DFT results

ordered Cd0.5Hg0.5Te0.875Se0.125 (No. 156) (+2.4% biaxial strain in the (10-10) plane) was studied in PBEsol, where its volume equals 34.5 Å³/atom.

CN2V6 (No. 149) was studied in r2SCAN (remark: doubtful: it includes the strain energy of another functional's geometry), where its formation energy per atom equals -0.94 eV per atom.

Within PBE, Mo10Ge3Si3 (Fmm2) (-2.4% uniaxial strain along [100], other dimensions held) is found to have a DOS near EF (about ±0.4 eV) of 0.663 states/eV per atom, an E(ε) − E(0) of 10.83 meV/atom and a σ_uniaxial (tensile > 0) of -9.858 GPa.

Within r2SCAN+rVV10, Mg3Sc (No. 221) is found to have a volume of 22.8 Å³/atom.

Within r2SCAN, α-BiFeO3 (remark: doubtful) is found to have a hole eff. mass (directional harmonic avg.) of 1.426 m_0.

Within PBEsol, Nb5CN4 (R-3m) (at 20 GPa) is found to have a volume of 10.1 Å³/atom.

Within PBEsol, HfS8SnZr2 (No. 82) (at 2 GPa) is found to have a hole eff. mass (directional harmonic avg.) of 0.506 m_0.

W6PtAl (Pm-3) was studied in PET-OMAD-S (machine-learned potential), where its formation energy per atom equals -0.07 eV per atom.

cubic CV was studied in PBEsol, where its volume equals 8.8 Å³/atom. In experiments on it, the volume is 9.14 Å³/atom (diffraction).

GaO3Sc (No. 8) was studied in LDA, where its formation energy per atom equals -2.94 eV per atom.

MgO (Fm-3m) (+1.6% biaxial strain in the (001) plane) was studied in GW (G₀W₀@PBE), where its computed bandgap energy equals 6.92 eV. In the lab, unstrained MgO (Fm-3m) shows a band gap of 7.77 eV.

HfNbO4 (I41/amd) (+1.5% biaxial strain in the (100) plane) was studied in PBE (remark: doubtful: the average over energy may be far from the value at the Fermi level itself, and can even change the other way), where its DOS near EF (about ±0.4 eV) equals 0.620 states/eV per atom.